Computed values

We ran DFT-LDA on a two-dimensional crystal of ordered MoSe0.5Te1.5 (remark: doubtful) and found that its vacuum work function is 4.65 eV. When Cd3HgZnSe5 (space group Cc) is calculated with DFT (r2SCAN), the calculated bandgap is 0.75 eV. We ran DFT (r2SCAN) on LuTaO4 (space group P-4m2) (remark: doubtful) and found that its conduction-band effective mass is 0.73 m₀. When B2NP (space group P-6m2, no. 187) (at 3 gigapascals) is calculated with BLYP+D3(BJ), the conduction-band effective mass is 0.12 m₀. Measurements on PbTe (Fm-3m) find a smallest direct gap of 0.32 eV (rocksalt, 300 K, direct). We ran HSE03 on rock salt lead monotelluride (space group Fm-3m, no. 225) and found that its calculated minimum direct band gap is 1.084 eV. When NiAs-type CuSn (space group P63/mmc) is calculated with CHGNet 0.3.0 (machine-learned potential), the min. optical phonon freq. at Γ (imag. as negative) is 63.61 cm-1. As measured, unstrained YTaO4 (P2/c) has a volume of 12.22 Å³/atom (diffraction). We ran MACE-MPA-0 (machine-learned potential) on M'-type yttrium orthotantalate (biaxial ε∥ = -0.8%, (001) plane) and found that its average volume per atom is 12.6 Å^3/atom. We ran PBE+D3(BJ) on ordered CuGaSe1.5Te0.5 (space group R3m, no. 160) and found that its formation energy from the elements is -0.10 eV/atom.